Computed values

[PET-OMAD-S+D3(BJ) (machine-learned potential)] Cs4HCl2Br (P2/m) (remark: without LO-TO splitting): maximum zone-center phonon frequency (no LO-TO splitting) = 477 cm^-1
[HSE] WIr2Cu (I4/mmm) (remark: doubtful: it includes the strain energy of another functional's geometry): ΔHf = -0.21 eV per atom
[r2SCAN+D4] zinc-blende GaN (F-43m) (remark: without LO-TO splitting): maximum zone-center phonon frequency (no LO-TO splitting) = 552 cm^-1 [observed: highest zone-centre phonon 552 cm⁻¹]
[PET-OMAD-S (machine-learned potential)] W₂Nb₃ (R3̄m): cell volume per atom = 16.8 A^3/atom
[GGA-PBEsol] In₄Li₅ (P3̄m1): density of states within about 0.2 eV of the Fermi energy = 0.165 states/eV per atom
[PET-MAD-S 1.6 (machine-learned potential)] Na₂RbCsBrCl₃ (Cm): cell volume per atom = 32.0 A^3/atom
[SG4] Mg4NbS3O2 (Cm) (remark: doubtful: the cell and its end members may not have kept one structure): energy relative to the composition-weighted average of Mg₄NbO₅ and Mg₄NbS₅ in their I4/m forms = 132.4 meV/atom
[r2SCAN+rVV10] AgBS₂ (C2/c) (remark: doubtful: it includes the strain energy of another functional's geometry): ΔHf = -0.35 eV per atom
[r²SCAN] HfCa₅BaO₈ (Immm): cell volume per atom = 15.5 A^3/atom
[GGA-PBEsol] Ni₂Ti (Cmcm), +1% uniaxial strain along [010]: E(ε) − E(0) = 0.572 meV/atom, σ (uniaxial, tension positive) = 1.719 GPa
[AM05] La₂Al (P4/mmm): density of states within about 0.2 eV of the Fermi energy = 1.001 states/eV per atom
[rSCAN] GaPdBa (P6̄m2): calculated VBM–CBM gap = 0.00 eV
[PET-OMAD-S (machine-learned potential)] SnZnCu₂Se₂S₂ (Fmm2), 1 + 1 superlattice: cell volume per atom = 20.9 A^3/atom
[GW (G₀W₀@PBEsol)] PbSi₄O₉ (C2): calculated VBM–CBM gap = 4.98 eV
[r²SCAN] CsCl-type TiCo: density of states within about 0.4 eV of the Fermi energy = 0.641 states/eV per atom, spin polarization around the Fermi energy = 64.64 %, max. Γ phonon freq. (computed cell) = 280.4 cm^-1, maximum site-projected spin moment = 1.389 μB
[GGA-PBEsol] HfWGe2Si2 (P4mm) (remark: without LO-TO splitting): maximum zone-center phonon frequency (no LO-TO splitting) = 358 cm^-1
[GGA-PBEsol] In₄NSbPAs (Cm), +0.75% uniaxial strain along [010]: cell volume per atom = 25.0 A^3/atom
[rev-vdW-DF2] Nb5Pt (Cmmm) (remark: doubtful: it includes the strain energy of another functional's geometry): ΔHf = -0.23 eV per atom
[PET-MAD-S 1.6 (machine-learned potential)] ScBS₃ (R3̄c): VRH shear modulus G = 36.49 GPa, VRH Young's modulus = 94.59 GPa, stiffness matrix element C11 = 148.3 GPa, stiffness matrix element C12 = 63.09 GPa, stiffness matrix element C13 = 50.41 GPa, stiffness matrix element C33 = 94.04 GPa
[HSE] Ag₄S₃O₃ (P1): calculated min. direct gap = 0.945 eV
[WC] ScMg₄Sr (F4̄3m), +1.6% uniaxial strain along [110]: cell volume per atom = 26.5 A^3/atom
[HSE] La2Ge2S (R-3m): cell volume per atom = 24.6 A^3/atom
[SevenNet-l3i5 (machine-learned potential)] Al₄Y₃Ge₂ (P6̄2m): stiffness matrix element C44 = 35.97 GPa, Poisson's ratio νH in the Hill approximation = 0.330, longitudinal sound velocity vl (polycrystalline) = 4.950 km/s, polycrystalline transverse sound velocity = 2.495 km/s, Debye temperature ΘD from the average sound velocity = 304.3 K
[GGA-PBEsol] Al₃GaN₄ (P3m1), +1.5% uniaxial strain along [0001]: cell volume per atom = 10.8 A^3/atom